Compound, Symmetry, System, experimental value, Functional, Remark, Result
FeSi-type TcSi, -, -, -, optB88-vdW, -, DOS within ~0.2 eV of E_F 0.701 states/eV per atom
diamond cubic Sn, -, (111) in-plane biaxial strain of +2.4%, -, r²SCAN+rVV10, -, DOS within ~0.2 eV of E_F 0.052 states/eV per atom; elastic strain energy 11.03 meV atom⁻¹; mean biaxial stress (tension positive) 2.004 GPa
Tl, No. 194, at p = 2 GPa, -, LDA (VWN), -, DOS within ~0.2 eV of E_F 0.409 states/eV per atom; average band velocity magnitude at E_F 11.53 10⁵ m/s
fcc Cu, -, -, "plasma energy 9.3 eV (bulk, Drude parameter)", r²SCAN, -, DOS within ~0.2 eV of E_F 0.286 states/eV per atom; average band velocity magnitude at E_F 11.39 10⁵ m/s; direction-averaged Drude plasma frequency 9.249 eV; directionally averaged resistivity–mean free path product 6.585 10⁻¹⁶ Ω m²
Mo2NbCN2, No. 156, -, -, PBEsol, -, DOS within ~0.2 eV of E_F 0.321 states/eV per atom; polycrystalline shear modulus in the Voigt-Reuss-Hill approximation 215.6 GPa; Young's modulus (Voigt–Reuss–Hill average) 538.6 GPa; elastic stiffness coefficient c11 629.9 GPa; elastic stiffness coefficient c12 184.8 GPa; elastic stiffness coefficient c13 210.7 GPa
TaRuRhAl, No. 99, -, -, rev-vdW-DF2, -, DOS within ~0.2 eV of E_F 0.600 states/eV per atom; average band velocity magnitude at E_F 4.328 10⁵ m/s
hexagonal WC, -, -, -, r²SCAN, -, "DOS within ~0.2 eV of E_F 0.131 states/eV per atom; direction-averaged Drude plasma frequency 3.121 eV; ħω_p,ab 3.148 eV; free-carrier plasma energy in the c direction 3.068 eV; directionally averaged resistivity–mean free path product 28.31 10⁻¹⁶ Ω m²; (ρλ)_ab 26.76 10⁻¹⁶ Ω m²"
PtCu2Al, No. 225, -, -, PW91, -, DOS within ~0.2 eV of E_F 0.327 states/eV per atom; average band velocity magnitude at E_F 10.12 10⁵ m/s
CaZn5, P6/mmm, -, -, PBEsol+D3(BJ), -, DOS within ~0.2 eV of E_F 0.317 states/eV per atom
W2RuAl5, No. 123, -, -, PBE, -, DOS within ~0.2 eV of E_F 0.569 states/eV per atom
rock-salt TaC, -, uniaxial strain ε = +2.4% along [001], unstrained TaC (Fm-3m): plasma energy 7.9 eV (fit to optical phase data), r²SCAN, -, "DOS within ~0.2 eV of E_F 0.307 states/eV per atom; average band velocity magnitude at E_F 9.830 10⁵ m/s; direction-averaged Drude plasma frequency 8.324 eV; ħω_p,ab 8.401 eV; free-carrier plasma energy in the c direction 8.167 eV; directionally averaged resistivity–mean free path product 7.112 10⁻¹⁶ Ω m²"
TiS2, No. 141, -, -, TPSS, doubtful, DOS within ~0.2 eV of E_F 0.131 states/eV per atom
VNbCB, No. 156, constrained to the VNbCN lattice, -, PBE, -, DOS within ~0.2 eV of E_F 0.500 states/eV per atom; average band velocity magnitude at E_F 4.095 10⁵ m/s
B2 RuAl, Pm-3m, at 5 GPa, -, PBE, -, DOS within ~0.2 eV of E_F 0.786 states/eV per atom; average band velocity magnitude at E_F 5.605 10⁵ m/s; direction-averaged Drude plasma frequency 7.846 eV; directionally averaged resistivity–mean free path product 5.532 10⁻¹⁶ Ω m²
MoCoRhCu, I-4m2, -, -, revPBE, -, DOS within ~0.2 eV of E_F 0.832 states/eV per atom; average band velocity magnitude at E_F 3.032 10⁵ m/s
fluorite-type AuGa2, -, -, -, r²SCAN, -, DOS within ~0.2 eV of E_F 0.293 states/eV per atom; average band velocity magnitude at E_F 11.62 10⁵ m/s